{"compound": "rhombohedral Bi2MnTe4", "space_group": "R-3m, rhombohedral", "method": "r2SCAN+D4", "G (polycrystalline average) [GPa]": 17.4, "tensile modulus (isotropic) [GPa]": 43.8, "isotropic transverse contraction ratio": 0.256, "C11 [GPa]": 68.8, "C12 [GPa]": 22.7, "C13 [GPa]": 17.3}
{"compound": "Sr-åkermanite (Sr2MgSi2O7)", "method": "PBE", "a [Å]": 8.090, "cell length c [Å]": 5.221, "experiment": "a = 8.01, c = 5.164 Å (powder X-ray diffraction)"}